BaCdP2O7 (P-1): calculated and measured properties

Volume: calculated: r2SCAN+rVV10 13.35 Å³/atom; r2SCAN meta-GGA 13.6 Å³/atom | measured: 13.45 Å³/atom (diffraction)